First-principles data

hybrid DFT (HSE06) gives Cs6OSe2 in P-3m1, no. 164 (at 1.5 GPa) a theoretical bandgap energy of 3.02 eV. HSEsol predicts that Mn6GaGe in P4/mmm, no. 123 (+1% biaxial strain in the (100) plane) has a theoretical bandgap energy of 0.00 eV. vdW-DF-C09 gives IrPtCu2Al2 in Fmm2, no. 42 a theoretical bandgap energy of 0.00 eV. GW (G0W0@HSE06) gives ordered Hg0.2Zn0.8S0.2Se0.8 in I-4m2, no. 119 a theoretical bandgap energy of 2.03 eV. hybrid DFT (HSE06) gives Ti2W10Al3Cu in Fmm2, no. 42 (+1.5% biaxial strain in the (001) plane) a theoretical bandgap energy of 0.00 eV. DD-RSH-CAM predicts that Li3SbO4 in C2/m has a theoretical bandgap energy of 6.09 eV. DFT-LDA gives GeC in P6_3/mmc, no. 194 a theoretical bandgap energy of 0.19 eV. rVV10 predicts that ordered Al0.5Ga0.5Te in Cm, no. 8 (+3% biaxial strain in the (001) plane, other dimensions held) (remark: doubtful: the gap is so narrow that the bands may be crossed or inverted) has a theoretical bandgap energy of 0.11 eV. hybrid DFT (HSE06) gives Ag2CdGeSe3Te in Cm, no. 8 (+0.5% uniaxial strain along [100]) a theoretical bandgap energy of 0.74 eV. DSH predicts that Sc2GaAlN4 in I-4 (+3% uniaxial strain along [110], other dimensions held) has a theoretical bandgap energy of 4.58 eV. HSE06+D3 gives CH6N4O4 in P2_1/c, no. 14 (at 2 GPa) a theoretical bandgap energy of 3.59 eV. LDA (VWN) predicts that ordered GeS0.25Se0.75 in Pm, no. 6 has a theoretical bandgap energy of 0.87 eV. In experiments on GeS0.25Se0.75 (alloy, Pnma), the band gap is 1.27 eV (nanostructure, diffuse reflectance). r²SCANh predicts that Pb3Mg3S2Se4 in Cm, no. 8 has a theoretical bandgap energy of 1.91 eV. DFT (r2SCAN) gives MoRu6Co3 in P3m1, no. 156 (+3% biaxial strain in the (10-10) plane) a theoretical bandgap energy of 0.00 eV. MS-B86bl gives Sc4GeTe3 in Pm-3m (+2% biaxial strain in the (001) plane) a theoretical bandgap energy of 0.00 eV. optB88-vdW predicts that B1 CdTe has a theoretical bandgap energy of 0.00 eV. Experimentally, CdTe (phase not stated) has a band gap of 1.5 eV (rounded value). MS1 predicts that Nb2MoAl in Pm-3m, no. 221 has a theoretical bandgap energy of 0.00 eV. hybrid DFT (HSE06) gives Pb5Ge6C in Pm (on the lattice of Sn5Ge6C) a theoretical bandgap energy of 0.00 eV. PBEsol+D3 gives C6H7FO3 in P1 (at 4 GPa) a theoretical bandgap energy of 4.90 eV. optB88-vdW predicts that C8H6N2O2Se4 in P-1, no. 2 has a theoretical bandgap energy of 0.67 eV. DFT (r2SCAN) predicts that Sc4Hf2TlIn in P4/mmm, no. 123 (-0.75% biaxial strain in the (001) plane) has a theoretical bandgap energy of 0.00 eV. hybrid DFT (HSE06) gives AgZnBi in C2/m, no. 12 (+2.4% biaxial strain in the (010) plane) a theoretical bandgap energy of 0.00 eV. DFT (PBEsol) gives ScWRu in Imma a theoretical bandgap energy of 0.00 eV. hybrid DFT (HSE06) predicts that Co3Si in P63/mmc (+1% uniaxial strain along [0001]) has a theoretical bandgap energy of 0.00 eV. Experiment gives unstrained Co3Si (phase not stated) a band gap of 0 eV (metallic, no gap).